* TiCsF4 (space group P4/mbm, #127): r2SCAN mean atomic volume 17.1 Å^3/atom; vs expt.: TiCsF4 (P4/nmm): volume 16.91 Å³/atom (diffraction)
* PtZrSe2S2 (space group R-3m): r2SCAN+D4 mean atomic volume 23.2 Å^3/atom